Computed values

[M06-HF] LaTlSeTe (R3m, rhombohedral), S dopant on a Te site (STe), 7.69% S: calculated widest gap in the density of states around EF = 6.900 eV, calculated energy separation between the highest filled and lowest empty states = 6.900 eV
[evGW0@r2SCAN] Hf3PtS4Se4 (Cm, monoclinic), neutral S vacancy (VS) (site 1 of 4), 24-atom cell: calculated widest gap in the density of states around EF = 1.137 eV, calculated energy separation between the highest filled and lowest empty states = 1.137 eV
[DSH] triclinic K2GeSe3 (P-1), potassium-site rubidium (site 1 of 2), 1/12 substitution: calculated widest gap in the density of states around EF = 3.822 eV, calculated energy separation between the highest filled and lowest empty states = 3.822 eV
[DD-r2SCANH] PNO (Cc): calculated widest gap in the density of states around EF = 8.603 eV, calculated energy separation between the highest filled and lowest empty states = 8.603 eV
[HISS] Ca5CoO6 (C2/m), neutral H interstitial, 36-atom cell (remark: doubtful): calculated widest gap in the density of states around EF = 3.330 eV
[HISS] epsilon-indium monoselenide: calculated widest gap in the density of states around EF = 1.476 eV, calculated energy separation between the highest filled and lowest empty states = 1.476 eV [experiment: band gap 1.31 eV (4 K, near-band-edge photoluminescence peak)]
[DD-r2SCANH] GeSiO4 (P2221), neutral O vacancy (next to 2 Si), 24-atom cell: calculated widest gap in the density of states around EF = 8.062 eV, calculated energy separation between the highest filled and lowest empty states = 8.062 eV
[WC] TaNbO5 (P2/m, monoclinic), Br dopant on an O site (BrO) (site 4 of 6), 1 in 20: calculated widest gap in the density of states around EF = 1.985 eV, calculated energy separation between the highest filled and lowest empty states = 0.000 eV
[r2SCAN] Rb2As3 (Fmmm, orthorhombic), neutral As self-interstitial (As_i), 30-atom cell: calculated widest gap in the density of states around EF = 0.717 eV, calculated energy separation between the highest filled and lowest empty states = 0.000 eV
[B1WC] ordered Hg0.4Zn0.6S0.8Se0.2 (I-4m2, tetragonal): calculated widest gap in the density of states around EF = 1.466 eV, calculated energy separation between the highest filled and lowest empty states = 1.466 eV
[MGGAC] ScGa3Al2N6 (R3, rhombohedral), C dopant on a N site (CN) (site 2 of 4), 1 in 24: calculated widest gap in the density of states around EF = 2.680 eV, calculated energy separation between the highest filled and lowest empty states = 0.718 eV
[r2SCAN] TlCoCl3 (P63/mmc), neutral O interstitial, 30-atom cell (remark: doubtful: the cells may be in different spin or electronic states, so their differences needn't come from the stated change): calculated widest gap in the density of states around EF = 1.178 eV, calculated energy separation between the highest filled and lowest empty states = 1.178 eV